{"compound": "WCoIr", "space_group": "Imma", "method": "PET-OMat-S (machine-learned potential)", "bulk modulus K [GPa]": 285}
{"compound": "Ge1 Si1 Ti1", "system": "(010) film, about 9 Å thick (on the ordered crystal's own axes)", "method": "WC", "work function Φ [eV]": 3.8}
{"compound": "ordered Ga0.5Al0.5As0.5Sb0.5", "space_group": "R3m, #160", "system": "neutral Ga-site vacancy (VGa), under +0.8% of biaxial strain in the (0001) plane (on the ordered crystal's own axes), 28-atom cell", "method": "DFT (PBE)", "average outward relaxation of the first-neighbor shell around the defect [Å]": -0.335, "max. displacement of host atoms [Å]": 0.420}
{"compound": "ordered Ba0.5Ca0.5HfO3", "space_group": "I-42m, #121", "method": "mBJ", "calculated E_gap [eV]": 5.6}
{"compound": "Al1 In2 Sb3(1 0 0) surface", "space_group": "I-4m2, #119", "system": "4.5 Å film", "method": "HSE06 hybrid DFT", "ionization energy [eV]": 5.3}
{"compound": "S1 Sn1 Te1", "space_group": "P3m1, #156", "system": "Cl-for-S substitution (ClS) (site 1 of 2), 1 in 8", "method": "rev-vdW-DF2", "remark": "doubtful: it includes the strain energy of another functional's geometry", "substitution energy E_sub [eV]": -0.6}
{"compound": "TiO2(B)", "space_group": "C2/m", "method": "HSE06 hybrid DFT", "calculated E_gap [eV]": 4.5, "measured": "band gap = 3.0 eV (TiO2 (B), n-type)"}
{"compound": "BN (boron nitride)", "space_group": "P-6m2, #187", "system": "sheet, 2 layers", "method": "DFT-LDA", "remark": "doubtful", "ionization energy [eV]": 6.3}
{"compound": "ordered Mg0.375Cd0.125Hg0.25Zn0.25Te", "space_group": "C2, #5", "method": "PET-OMat-S+D3(BJ) (machine-learned potential)", "ΔH_f [eV/atom]": -0.5}
{"compound": "As1 Ga1 Ta1", "space_group": "C2, #5", "method": "DFT (PBEsol)", "cell length a [Å]": 4.940, "lattice parameter b [Å]": 8.607, "lattice constant c [Å]": 6.757, "ρ_calc [g/cm³]": 11.30, "⟨d_NN⟩ [Å]": 2.615, "conventional-cell β [°]": 91.53}
{"compound": "CsCl", "system": "(110) film, about 8 Å thick", "method": "DFT-LDA", "cell length a [Å]": 3.964, "lattice parameter b [Å]": 5.606, "⟨d_NN⟩ [Å]": 3.414, "z_max − z_min of the atomic positions [Å]": 5.566}
{"compound": "Mo1 Se4 Ta1", "space_group": "Cm, #8", "system": "sheet, 2 layers", "method": "rVV10", "N(E) within ~0.2 eV of E_F [states/eV per atom]": 0.626}
{"compound": "ordered Mg0.5Zn0.5O", "space_group": "Pmn21, #31", "system": "N-for-O substitution (NO) (next to 1 Mg and 3 Zn), under +1% of biaxial strain in the (001) plane ({100} on the underlying tetragonal axes), 25% N", "method": "DFT (PBEsol)", "cell length a [Å]": 3.301, "lattice parameter b [Å]": 5.527, "lattice constant c [Å]": 5.519, "⟨d_NN⟩ (dopant site, 4-fold coordination) [Å]": 1.990, "relative change in mean atomic volume [%]": 1.206}
{"compound": "ordered Cd0.2Zn0.8S", "space_group": "R3m, #160", "method": "MACE-MPA-0 (machine-learned potential)", "remark": "without LO-TO splitting", "top zone-centre optical mode [1/cm]": 320}
{"compound": "Ge1 Se2 Sn2 Te4", "system": "sheet", "method": "DFT-LDA", "N(E) within ~0.4 eV of E_F [states/eV per atom]": 0.477, "ΔE_mix vs. isostructural 2D Sn2GeSe6 and 2D Sn2GeTe6 [meV/atom]": 4.486}
{"compound": "alpha-sodium aluminate", "system": "neutral Al-site vacancy (VAl), under +1.2% of biaxial strain in the (0001) plane (on the ordered crystal's own axes), 28-atom cell", "method": "PBE+rVV10L", "net spin magnetic moment per cell [μ_B]": 2.999, "largest local spin magnetic moment μ_spin [μ_B]": 0.337}
{"compound": "Bi3 Sb1 Se1 Te5", "system": "sheet", "method": "DFT (PBEsol)", "remark": "doubtful", "E_vac − E_CBM [eV]": 4.6}
{"compound": "ordered Hg0.5Zn0.5S", "space_group": "P3m1, #156", "method": "HSE06@PBE", "calculated maximum bandgap in the neighbourhood of the Fermi energy [eV]": 1.118, "calculated electronic gap between occupied and empty levels [eV]": 1.118}
{"compound": "LiSbSn2O6", "space_group": "R3", "system": "In substituting for Sn (site 1 of 2), 1 in 6", "method": "RPBE", "remark": "doubtful: it includes the strain energy of another functional's geometry", "substitution energy E_sub [eV]": 0.2}
{"compound": "ordered Cd0.5Zn0.5Al2O4", "space_group": "F-43m, #216", "method": "MACE-MPA-0 (machine-learned potential)", "volume per atom [Å³/atom]": 10}
{"compound": "ordered In0.75Ga0.25Te0.5Se0.5", "space_group": "P3m1, #156", "system": "Bi-for-Te substitution (BiTe) (site 1 of 2), 1 in 8", "method": "HSE06 hybrid DFT", "remark": "doubtful", "net spin magnetic moment per cell [μ_B]": 0.000, "largest local spin magnetic moment μ_spin [μ_B]": 0.000}
{"compound": "Ge2 N4 Si1", "space_group": "Imma, #74", "system": "neutral N-site vacancy (VN) (next to 2 Ge and 2 Si), 28-atom cell, from the pure elements", "method": "DFT (PBEsol)", "E_form [eV]": 3.1}
{"compound": "Si2GeN4", "space_group": "P21/m", "system": "(010) surface, 5.9 Å film", "method": "DFT-LDA", "⟨d_NN⟩ [Å]": 1.682, "slab thickness d between the centres of the outermost atoms [Å]": 4.921, "minimum atomic pair distance r_min [Å]": 1.607}
{"compound": "FeOCl-type titanium nitride bromide", "method": "HSE06 hybrid DFT", "calculated E_gap [eV]": 1.6}
{"compound": "InAs (indium arsenide)", "space_group": "I-4m2, #119", "system": "under -3% of biaxial strain in the (001) plane", "method": "r2SCAN meta-GGA", "calculated electronic gap between occupied and empty levels [eV]": 0.111}
{"compound": "FeB-type lanthanum monosilicide", "system": "In-for-Si substitution (InSi), 12.5% In", "method": "DFT-LDA", "N(E) within ~0.4 eV of E_F [states/eV per atom]": 0.829}
{"compound": "Pb3 S4 Se1 Sn2", "space_group": "Cm, #8", "system": "neutral Pb-site vacancy (VPb) (site 2 of 3), 30-atom cell, from the pure elements", "method": "PW91", "E_form [eV]": 1.6}
{"compound": "Mo1 S5 Se1 W2", "space_group": "Cm, #8", "method": "PBE+D3(BJ)", "direction-averaged hole mass m_h (harmonic mean) [m0]": 0.680}
{"compound": "ordered Sn0.5Ge0.5O2(0 1 0) surface", "space_group": "P21212, #18", "system": "7.7 Å film", "method": "DFT (PBE)", "⟨d_NN⟩ [Å]": 1.872, "slab thickness d between the centres of the outermost atoms [Å]": 7.179, "minimum atomic pair distance r_min [Å]": 1.765}
{"compound": "AlB2-type ThAl2", "method": "SevenNet-l3i5 (machine-learned potential)", "ΔH_f [eV/atom]": -0.5, "measured": "formation enthalpy = -140 kJ/mol (298 K, direct synthesis calorimetry)"}
{"compound": "Al1 Ge2 Ni12 Si1", "space_group": "I4/mmm, #139", "method": "DFT-LDA", "largest local spin magnetic moment μ_spin [μ_B]": 0.000}
{"compound": "D023 ZrAl3", "space_group": "I4/mmm", "system": "(100) surface, 4.0 Å film", "method": "EAM (force field)", "specific surface energy [J/m2]": 1.1}